Simulation summary

[GGA-PBEsol] CoCuAl (space group P3m1): density = 6.882 g/cm³, average nearest-neighbor distance = 2.467 Å, unit-cell parameter a = 2.632 Å, c lattice constant = 6.009 Å, mean bond length between the Cu site and its 12 nearest neighbours = 2.593 Å
[GGA-PBEsol] HfSi (space group Cmmm): cell volume per atom = 16.9 Å³/atom; vs experimental value: HfSi (Pnma): volume 16.97 Å³/atom (diffraction)
[r²SCAN] ordered Ba0.5Ca0.5SnO3 (space group P4/mmm): cell volume per atom = 13.5 Å³/atom
[GGA-PBE] Ga2Hf3C4P (space group R3m): mean density of states in a window of roughly ±0.2 eV centred on E_F = 0.228 states/eV per atom
[GGA-PBE] HfZrMoNb2N5 (space group Imm2): cell volume per atom = 11.2 Å³/atom
[DFT-LDA] ordered In0.25Ga0.25Al0.5N (space group Ama2) (remark: doubtful: it includes the strain energy of another functional's geometry): ΔE vs. I-4 order = 1.899 meV atom⁻¹
[DFT-LDA] ScNiAs (space group F-43m): lowest zone-center optical phonon frequency (negative if imaginary) = 224.4 1/cm
[GGA-PBEsol] ordered SnReSe0.5Te3.5 (space group P3m1): mean density of states in a window of roughly ±0.4 eV centred on E_F = 0.687 states/eV per atom
[AM05] trigonal Te, -1% biaxial strain in the (0001) plane: computed E_gap = 0.00 eV; vs experimental value: unstrained Te (P3121): band gap 0.33 eV (298 K)
[r²SCAN] GaIn2N3 (space group Cmcm): computed E_gap = 0.62 eV
[r²SCAN] CdPd2 (space group Fd-3m) (remark: without LO-TO splitting): highest optical phonon frequency at Γ = 309 1/cm
[GW (G0W0@LDA)] ReO3-type AlF3, -1.5% uniaxial strain along [001]: computed minimum direct band gap = 13.46 eV; vs experimental value: unstrained AlF3 (R-3c): band gap 11.0 eV (approximate value)
[r²SCAN] ZrSiO4 (space group Cmmm): computed minimum direct band gap = 2.031 eV
[HSE] IrNbS4, two-dimensional structure, on the lattice of TaNbS4: computed E_gap = 0.90 eV
[r2SCAN+rVV10] Cu3TaTe4 (space group P-43m): bulk modulus K = 38 GPa
[MACE-MPA-0 (machine-learned potential)] Si2CO6 (space group C2), +1.2% uniaxial strain along [010]: cell volume per atom = 10.8 Å³/atom
[r²SCAN] Co3Pt2Si10 (space group I4/mmm): cell volume per atom = 13.7 Å³/atom
[PET-OMat-S (machine-learned potential)] Na9Ga4 (space group Cmcm): cell volume per atom = 26.9 Å³/atom
[GGA-PBEsol] CoNiB (space group Ima2), +1.6% biaxial strain in the (001) plane: unit-cell parameter a = 4.224 Å, lattice parameter b = 4.995 Å, c lattice constant = 4.850 Å, density = 8.338 g/cm³, average nearest-neighbor distance = 2.104 Å, d_min(Co–first shell) = 2.098 Å
[HSE] ordered PbZr0.5Ti0.5O3 (space group P4mm): computed E_gap = 3.73 eV
[HSE] LaBi (space group Fm-3m): computed E_gap = 0.00 eV; vs experimental value: band gap 0 eV (NaCl type, a metal, no gap)
[GGA-PBE] MgGeN2 (space group P3m1), -0.8% uniaxial strain along [0001]: E_strained − E_unstrained = 0.704 meV atom⁻¹, longitudinal stress in uniaxial tension (+) or compression (−) = -1.927 GPa
[BLYP] CdIn2S4 (space group Fd-3m) (remark: doubtful: it includes the strain energy of another functional's geometry): enthalpy of formation = -0.54 eV per atom
[SevenNet-l3i5 (machine-learned potential)] HfZrWNb2N5 (space group Imm2): lowest zone-center optical phonon frequency (negative if imaginary) = -94.97 1/cm
[vdW-DF-cx] Ga3P2N (space group Cmc21): hole eff. mass (directional harmonic avg.) = 0.305 m₀
[GGA-PBE] RuCo3Si4 (space group R3): unit-cell parameter a = 6.382 Å, c lattice constant = 7.871 Å, density = 7.002 g/cm³, average nearest-neighbor distance = 2.324 Å, d_min(Co–first shell) = 2.307 Å, longest Co–neighbour distance in the first coordination sphere = 2.819 Å
[GGA-PBEsol] ordered CuGa0.5Al0.5O2 (space group P2/m), on the lattice of Cu2InAlO4 (remark: doubtful): ε_s = 11.6
[GGA-PBEsol] LiAsF6 (space group R-3), -3% uniaxial strain along [11-20] (remark: without LO-TO splitting): highest optical phonon frequency at Γ = 669 1/cm; vs experimental value: unstrained LiAsF6 (R-3): highest zone-centre phonon 712 cm⁻¹ (powder, infrared absorption)
[GW (G0W0@PBE)] alpha-LiAlO2 (space group R-3m), +1.5% biaxial strain in the (0001) plane, other dimensions held: computed minimum direct band gap = 8.914 eV
[WC] Sr4As2O (space group I4/mmm): hole eff. mass (directional harmonic avg.) = 0.348 m₀
[HSE] WMoSe4 (space group P-6m2): computed E_gap = 1.25 eV; vs experimental value: Mo0.5W0.5Se2 (monolayer, P63/mmc): optical gap 1.57 eV (monolayer, 300 K, photoluminescence)
[GGA-PBE] K2SbNbO6 (space group Fm-3m) (remark: doubtful): hole eff. mass (directional harmonic avg.) = 1.401 m₀